Q: What does DFT-LDA give for Li3ClI2 (Imm2, #44)?
A: The theoretical energy band gap is 3.84 eV.

Task: estimate the HSE result for Ag3Si2 (R-3m, #166).
Answer: V/N 16.5 Å³ per atom

Q: What does GGA-PBEsol give for NiAg4Sn (C2/m) (on the lattice of PdAg4Sn)?
A: The lowest optical-branch frequency at the BZ center (negative for an imaginary mode) is 48.78 1/cm.

Q: What does r2SCAN+D3(BJ)-ATM give for NbOClBr2 (C2)?
A: The V/N is 25.5 Å³ per atom.

Task: estimate the r2SCAN+rVV10 result for Mo2TiS3Se3 (R3, #146).
Answer: DOS near EF (about ±0.2 eV) 0.443 states/eV per atom

Q: What does GGA-PBEsol give for B3 BeS?
A: The direction-averaged lattice contribution to the thermal conductivity at 300 K is 182.0 W/(m·K) and the direction-averaged lattice contribution to the thermal conductivity at 300 K with every element isotopically pure is 201.3 W/(m·K).

Task: estimate the r²SCAN result for Cd4SnGeO8 (C2/m, #12) (under biaxial strain of +1.5% in the (010) plane) (remark: without LO-TO splitting).
Answer: highest optical phonon frequency at Γ 626 1/cm

Q: What does r²SCAN give for InAl3P2As2 (Amm2, #38) (+3.6% [100] uniaxial strain) (remark: without LO-TO splitting)?
A: The highest optical phonon frequency at Γ is 399 1/cm.

Measurements on Cu (Fm-3m) find a resistivity of 1.67 μΩ cm (pure copper).
Q: What does GGA-PBEsol give for 9R Cu?
A: The room-temperature resistivity is 1.9 micro-ohm cm.

Q: What does HSE give for Rb2TiCl2I4 (C2/m, #12)?
A: The V/N is 38.8 Å³ per atom.

Q: What does PET-OMAD-S (machine-learned potential) give for Cu3Au-type PtCu3 (+2% [110] uniaxial strain)?
A: The total energy per atom referenced to zero strain is 2.295 meV per atom and the uniaxial normal stress (compression negative) is 2.798 GPa.

Q: What does GGA-PBEsol give for HfTi3Si2C6 (P3m1, #156)?
A: The heat of formation is -0.10 eV/atom.

Task: estimate the DFT-LDA result for NbNiCo4 (F-43m, #216) (in the NbIrCo4 lattice).
Answer: net magnetization 0.70 μB per atom

Task: estimate the PET-OMAD-S (machine-learned potential) result for ordered Ba0.25Ca0.75O (Pm-3m, #221).
Answer: V/N 15.9 Å³ per atom

Task: estimate the optB88-vdW result for stannite-type Cu2MnSnSe4 ((001) plane strained biaxially by +2%, remaining dimensions unchanged).
Answer: DOS near EF (about ±0.2 eV) 0.135 states/eV per atom, spin polarization near the Fermi level 19.22 % and largest atomic spin magnetic moment 4.157 Bohr magnetons

Task: estimate the r²SCAN result for BaCd2AgGe (I4mm).
Answer: DOS near EF (about ±0.2 eV) 0.349 states/eV per atom, directionally averaged bare plasma frequency 4.545 eV, Drude plasma frequency for light polarized in the basal plane 4.233 eV, ωp ∥ c 5.113 eV, direction-averaged ρλ 18.52 10⁻¹⁶ Ω m² and resistivity–mean free path product in the basal plane 19.59 10⁻¹⁶ Ω m²

Q: What does GGA-PBEsol give for SrCa2NSb (P4/mmm, #123)?
A: The C33 is 127.0 GPa, the C44 is 42.22 GPa, the Poisson's ratio from the Hill-averaged bulk and shear moduli is 0.174, the aggregate compressional wave velocity VP is 5.375 km/s, the aggregate shear-wave velocity VS is 3.377 km/s and the θD^el is 384.6 K.

Task: estimate the r2SCAN+D3(BJ) result for HfSSe (P3m1, #156) (at 4 GPa).
Answer: theoretical minimum direct band gap 1.283 eV

Task: estimate the r2SCAN+D3(BJ)-ATM result for SrGa2O4 (Pnma, #62).
Answer: effective mass of electrons 0.30 mₑ

Task: estimate the optPBE-vdW result for Se2Te (C2) (remark: doubtful: it relaxed to a cell whose proportions differ from the given one's by over 8%).
Answer: lowest optical-branch frequency at the BZ center (negative for an imaginary mode) 98.87 1/cm

Task: estimate the r²SCAN result for Cu2NiZrO4 (P2/m).
Answer: lowest optical-branch frequency at the BZ center (negative for an imaginary mode) 45.59 1/cm

Task: estimate the r2SCAN+D3(BJ)-ATM result for Li2InGaS4 (I-4, #82).
Answer: heat of formation -1.23 eV/atom

Task: estimate the HSE result for Cs2TeCl4I2 (I4/m, #87).
Answer: theoretical energy band gap 2.34 eV

In experiments on Cu2ZnSnSe4 (I-4) at ambient pressure, the highest zone-centre phonon is 236 cm⁻¹ (powder, Raman).
Task: estimate the GGA-PBEsol result for kesterite-type Cu2ZnSnSe4 (at 6 GPa) (remark: without LO-TO splitting).
Answer: highest optical phonon frequency at Γ 251 1/cm